Simulation summary

In2AlBZrO6 (R3m) / MACE-MPA-0 (machine-learned potential) (remark: without LO-TO splitting) / highest Γ-point phonon frequency: 1116 cm-1
NbW2TiSi4 (Pmm2) / SevenNet-l3i5 (machine-learned potential) (remark: without LO-TO splitting) / highest Γ-point phonon frequency: 377 cm-1
Sn2PbBaO6 (P4/mmm) / DFT-PBEsol (remark: without LO-TO splitting) / highest Γ-point phonon frequency: 717 cm-1
MgZn5O6 (Cm) / MACE-MPA-0 (machine-learned potential) (remark: without LO-TO splitting) / highest Γ-point phonon frequency: 539 cm-1
ZnCdSSe (P3m1) / PET-OMat-S (machine-learned potential) (remark: without LO-TO splitting) / highest Γ-point phonon frequency: 261 cm-1
TaTiPb2O6 (P4/mmm) / MACE-MPA-0 (machine-learned potential) (remark: without LO-TO splitting) / highest Γ-point phonon frequency: 541 cm-1
Ir2Y (Fd-3m), on the lattice of YAl2 / MACE-MPA-0 (machine-learned potential) (remark: without LO-TO splitting) / highest Γ-point phonon frequency: 157 cm-1
zinc-blende InP (F-43m) / GFN1-xTB (tight binding) (remark: without LO-TO splitting) / highest Γ-point phonon frequency: 333 cm-1; vs measured: highest zone-centre phonon 302 cm⁻¹ (zinc blende, confocal micro-Raman)
CdMgSe2 (R3m), +0.5% biaxial strain in the (10-10) plane / DFT-r2SCAN (remark: without LO-TO splitting) / highest Γ-point phonon frequency: 278 cm-1
CaF2-type nickel disilicide, +1.5% biaxial strain in the (001) plane / GFN1-xTB (tight binding) (remark: without LO-TO splitting) / highest Γ-point phonon frequency: 231 cm-1
zircon-type scandium phosphate (I4_1/amd), +2% biaxial strain in the (001) plane / DFT-PBE (remark: without LO-TO splitting) / highest Γ-point phonon frequency: 1018 cm-1
Sn2Sb2O7 (P2_1/c) / MACE-MPA-0 (machine-learned potential) (remark: without LO-TO splitting) / highest Γ-point phonon frequency: 801 cm-1
Sn2CdAu (P-3m1) / DFT-PBEsol (remark: without LO-TO splitting) / highest Γ-point phonon frequency: 162 cm-1
AlGa2NP2 (Imm2) / DFT-PBE (remark: without LO-TO splitting) / highest Γ-point phonon frequency: 497 cm-1
CuAu-ordered copper indium diselenide / PET-OMat-S (machine-learned potential) (remark: without LO-TO splitting) / highest Γ-point phonon frequency: 198 cm-1; vs measured: CuInSe2 (I-42d): highest zone-centre phonon 212 cm⁻¹ (unpolarised far-infrared reflectivity)
ZnCoOTe (P3m1) / CHGNet 0.3.0 (machine-learned potential) (remark: without LO-TO splitting) / highest Γ-point phonon frequency: 383 cm-1